DFT results

Within r2SCAN+U, rhombohedral SrCoF6 [#166] is found to have a magnetic moment of 0.00 μB per atom.
monoclinic Ag2CuMnO4 [#12] (temperature: 300, grain: 20) was studied in r2SCAN+U (remark: without scattering by spins), where its lattice thermal conductivity in its best direction at 300 K by the Boltzmann equation in r2SCAN+U equals 23.14 W/(m K), its mean lattice thermal conductivity with one isotope of each element at 300 K by the Boltzmann equation in r2SCAN+U equals 17.33 W/(m K), its lattice thermal conductivity along a at 300 K by the Boltzmann equation in r2SCAN+U equals 19.40 W/(m K), its lattice thermal conductivity along b at 300 K by the Boltzmann equation in r2SCAN+U equals 23.14 W/(m K) and its lattice thermal conductivity along c at 300 K by the Boltzmann equation in r2SCAN+U equals 8.14 W/(m K).
Within r²SCAN, the (100) surface of Mg6TiO8 [Fm-3m] is found to have a surface energy of 1.06 J/m².
Within r2SCAN+rVV10, cubic ordered Mg0.5Zn0.5Ag [#225] is found to have a plasma frequency along a of 8.97 eV, a plasma frequency along b of 8.97 eV, a plasma frequency along c of 8.97 eV and a highest plasma frequency of any direction of 8.97 eV.
Within r²SCAN, monoclinic Ta2NiAs [#11] is found to have a phonon-limited resistivity at 300 K of 39.0 μΩ cm.
triclinic Ga2Ti2O7 [#2] was studied in r²SCAN, where its formation energy equals -2.74 eV per atom.
monoclinic CuZnGaTe3 [#8] was studied in r2SCAN+rVV10, where its calculated band gap equals 0.55 eV.
Within r²SCAN, L12 Ti3Al [Pm-3m] is found to have a shear modulus of 68 GPa and a Young's modulus of 169 GPa. Experiment gives Ti3Al (P63/mmc) a shear modulus of 59 GPa and a Young's modulus of 144.7 GPa.
Within r2SCAN+rVV10, GdScO3 [Pnma] is found to have a largest atomic moment of 6.85 μB, a magnetisation of 0.00 T and a lead of parallel spins over the best other order of -2 meV per magnetic atom.
Within r²SCAN, monoclinic V12O29 [#12] is found to have a calculated band gap of 0.00 eV.
RaCu(PO4)F [P212121] was studied in r2SCAN+U, where its volume equals 13.6 Å³ per atom.
LiCrSi2O6 pyroxene [#15] was studied in r2SCAN+U, where its volume equals 10.2 Å³ per atom. Experimentally, LiCrSi2O6 (C2/c) has a volume of 10.15 Å³/atom (335 K, diffraction).
The (10-12) surface of Y10Ga3Bi3 [P-62m] was studied in r²SCAN, where its work function equals 3.47 eV.
YGaN2 [Pna21] was studied in a photodiode's simulation (drift-diffusion, with HSE06's gap and AMSET on r2SCAN's bands), where its photodiode bandwidth equals 7.76 GHz, its bandwidth-efficiency product equals 7.76 GHz, its saturation current density equals 742.1 A/cm² and its quantum efficiency at 248 nm equals 100 %.
Within vdW-DF3-opt2, rhombohedral HgPb2Sb2 [#166] is found to have a density of 9.36 g/cm³, an energy above competing phases of 82 meV/atom and a states at Fermi level of 0.46 per eV per atom.
tetragonal Nb5GeB2 [#140] was studied in r²SCAN, where its formation energy equals -0.67 eV per atom.